Computed values

Ba2ZrNbO6 (barium zirconium niobium oxide) (space group Fm-3m, cubic) by GGA-PBEsol (remark: doubtful: two programs disagree under PBEsol) → lowest optical phonon at the zone centre (negative if imaginary) 107.6 cm⁻¹
KAgCdS2 (potassium silver cadmium sulfide) (space group P2/c, monoclinic) by r2SCAN meta-GGA → lowest optical phonon at the zone centre (negative if imaginary) 33.36 cm⁻¹, mean electronic relative permittivity 4.453, long-wavelength refractive index (mean over directions) 2.110
HgCs2ClBr3 (space group Immm, orthorhombic) by GGA-PBEsol → bulk modulus 16 GPa
K2SrMgP2 (potassium strontium magnesium phosphide) (space group P-4m2, tetragonal), using the K2CaMgP2 cell parameters by HSE06 hybrid DFT → calculated smallest direct gap 2.359 eV
Sc3Pd2Ni (space group P4/mmm) by HSE06 hybrid DFT → volume 17.3 Å³/atom
CuAl3P2Te2 (space group P-4m2) by BLYP → calculated smallest direct gap 0.830 eV
HgSnF6 (mercury tin fluoride) (space group R-3, rhombohedral), using the HgPbF6 cell parameters by r2SCAN meta-GGA → mean distance to the nearest neighbour 2.021 Å, mean distance from the Sn site to its 6 nearest neighbours 1.980 Å
1T-platinum diselenide (space group P-3m1, trigonal), +0.5% [11-20] uniaxial strain by DFT-LDA (remark: doubtful: it relaxed to a cell whose proportions differ from the given one's by over 8%) → density of states within about 0.2 eV of the Fermi level 0.276 states/eV per atom, mean Fermi velocity 4.744 10⁵ m/s, energy relative to the unstrained cell 0.220 meV/atom, uniaxial stress, positive in tension 0.734 GPa
Mg3Se2Te (space group Imm2, orthorhombic) by PBEsol+U → calculated band gap 1.92 eV
NbC (space group Pm-3m) by r2SCAN meta-GGA → volume 13.9 Å³/atom [expt.: NbC (Fm-3m): volume = 11.16 Å³/atom (diffraction)]
MgNi2In intermetallic (space group P63/mmc, hexagonal) by HSE06 hybrid DFT → density of states within about 0.2 eV of the Fermi level 0.482 states/eV per atom
In2LiSbS2 (space group I-4m2, tetragonal), using the LiIn2AsS2 cell parameters by GGA-PBEsol → density of states within about 0.2 eV of the Fermi level 0.096 states/eV per atom
AuIn5 (space group P4/mmm) by GGA-PBEsol → density of states within about 0.2 eV of the Fermi level 0.411 states/eV per atom
Sr6S5Se (space group C2/m, monoclinic), (001) plane strained biaxially by +0.75% by DSH → calculated smallest direct gap 4.702 eV
TaRh2Al3 intermetallic (space group P4/mmm, tetragonal) by SCAN → density of states within about 0.4 eV of the Fermi level 0.322 states/eV per atom
VRuGa (space group I4mm) by r2SCAN meta-GGA → resistivity at 300 K 24.4 μΩ cm